r2SCAN and r2SCAN+rVV10 gives orthorhombic PrIn2Cl5 [Pnma] an electronic contribution to the dielectric constant of 4.42, an ionic contribution to the dielectric constant of 23.3, a refr. index of 2.10, an optical anisotropy Δn of 0.058, a reflectivity below the band gap of 0.126 and an electronic polarizability volume of 28.2 Å³ per formula unit.

r2SCAN meta-GGA predicts that Ta$_{5}$Ge$_{3}$ [I4/mcm] (600 K) has a median free path of the heat carriers of 17 nm, a median group velocity of heat-carrying phonons of 2.6 km/s and a median lifetime of the phonons responsible for heat conduction of 7.0 ps.

As measured, MnMoO4 (C2/m) has a static permittivity of 9.32 (polycrystal, 97% dense, microwave dielectric measurement). r2SCAN+U and HSE06 gives α-manganese(II) molybdate a static k value of 8.5.

HSE06 hybrid DFT gives Ca$_{7}$NbSi$_{2}$N$_{9}$ [P2$_{1}$/m] an electronic contribution to the dielectric constant of 4.93, a refr. index of 2.22, an optical anisotropy Δn of 0.077, a reflectivity below the band gap of 0.144 and an electronic polarizability volume of 36.1 Å³ per formula unit.

r2SCAN and r2SCAN+rVV10 predicts that MgSb$_{4}$Se$_{7}$ [P$\bar{3}$m1] has an electronic contribution to the dielectric constant of 17.1, an ionic contribution to the dielectric constant of 69.7, a refr. index of 4.14, an optical anisotropy Δn of 0.997, a reflectivity below the band gap of 0.373 and an electronic polarizability volume of 63.2 Å³ per formula unit.

r2SCAN meta-GGA predicts that LaTiNbO6 [C2] has a Fröhlich polaron constant α of conduction electrons of 5.48, a binding energy of the electron polaron of 427 meV and a ⟨ħω_LO⟩ of 72 meV.

r2SCAN meta-GGA predicts that Ag$_{2}$GaAlS$_{4}$ [I$\bar{4}$] (remark: signs depend on the cell's orientation) has an electro-optic coefficient r$_{41}$ of -2.39 pm/V, an electro-optic coefficient r$_{63}$ of -2.35 pm/V, an electro-optic coefficient r$_{51}$ of 0.52 pm/V and an electro-optic coefficient r$_{13}$ of 0.50 pm/V.

r2SCAN with spin–orbit coupling gives mobile electrons in Ag$_{2}$ZnSiS$_{4}$ [Pc] a Seebeck coefficient S at T = 900 K and doping concentration 1e+18 cm⁻³ of -451 uV/K, a Seebeck coefficient S at T = 900 K and doping concentration 1e+19 cm⁻³ of -258 uV/K and a Seebeck coefficient S at T = 900 K and doping concentration 1e+20 cm⁻³ of -98 uV/K.